Calculated properties

| Compound | Space group | Case | Theory | Result | measured |
|---|---|---|---|---|---|
| CsLuC$_{2}$O$_{6}$ | C2/c, No. 15 | - | PET-OMat-S (machine-learned potential) | mean atomic volume 15.8 Å^3/atom | - |
| PbSi$_{3}$CGe$_{3}$ | Pmm2, No. 25 | - | PET-OMat-S (machine-learned potential) | formation energy from the elements 0.29 eV per atom | - |
| MgSnO2 | P4mm | - | DFT-r2SCAN | theoretical band-gap energy 1.95 eV | - |
| SiGe5N8 | Pm | -1.2% biaxial strain in the (001) plane | DFT-PBEsol | average in-plane stress (σ$_{xx}$ + σ$_{yy}$)/2 (tensile > 0) -4.478 GPa | - |
| spinel iron chromium sulfide | - | pressurized to 5 GPa | LAK | near-Fermi-level density of states (DOS, window half-width ≈ 0.4 eV) 0.384 states/eV per atom; spin polarization ratio near the Fermi energy 99.90 %; largest local spin magnetic moment μ$_{spin}$ 3.448 μB | FeCr2S4 (Fd-3m): ordered moment = 4.2 μB (for Fe, at 4.2 K, by neutron diffraction, on a powder) |
| SnSi$_{2}$O$_{6}$ | C222, No. 21 | biaxial ε$_{∥}$ = +3%, (100) plane | MACE-MPA-0 (machine-learned potential) | mean atomic volume 17.0 Å^3/atom | - |
| MnMoGe2 | P21 | -2% biaxial strain in the (001) plane | DFT-PBE | longest Ge–X distance (X = first-shell neighbor) 3.122 Å; strain component in the direction normal to (001) 1.438 % | - |
| CuO | Cmce | +2.4% biaxial strain in the (001) plane | LAK | theoretical band-gap energy 0.00 eV | - |
| AlGe$_{2}$TaO$_{6}$ | Fm$\bar{3}$m, No. 225 | - | DFT-PBEsol | mean atomic volume 11.2 Å^3/atom | - |
| zinc-blende gallium(III) arsenide | F$\bar{4}$3m, No. 216 | [110]–[001] shear strain: +1.5% | bond-order (force field) | E(ε) − E(0) 0.764 meV atom⁻¹; shear stress τ 0.720 GPa | - |
| GeSi$_{7}$ | R3m, No. 160 | biaxial ε$_{∥}$ = -3%, (0001) plane | GFN1-xTB (tight binding) | E(ε) − E(0) 23.59 meV atom⁻¹; average in-plane stress (σ$_{xx}$ + σ$_{yy}$)/2 (tensile > 0) -5.904 GPa | - |
| YInGa$_{4}$Al$_{2}$N$_{8}$ | Cm, No. 8 | - | PET-MAD-S 1.6 (machine-learned potential) | formation energy from the elements -0.89 eV per atom | - |
| B4 zinc(II) oxide | - | biaxial ε$_{∥}$ = -1.5%, (11$\bar{2}$0) plane | rigid-ion Morse (force field) | mean atomic volume 11.5 Å^3/atom | unstrained ZnO (P63mc): volume = 11.90 Å³/atom (298 K, diffraction) |
| CSi7 | R3 | - | GFN1-xTB (tight binding) | near-Fermi-level density of states (DOS, window half-width ≈ 0.2 eV) 0.142 states/eV per atom | - |
| SrAl$_{2}$ZrO$_{6}$ | I$\bar{4}$2m, No. 121 | - | DFT-PBEsol | mean atomic volume 10.0 Å^3/atom | - |
| Pd$_{3}$PtNiSi$_{5}$ | P4mm, No. 99 | - | PET-OMat-S (machine-learned potential) | mean atomic volume 13.8 Å^3/atom | - |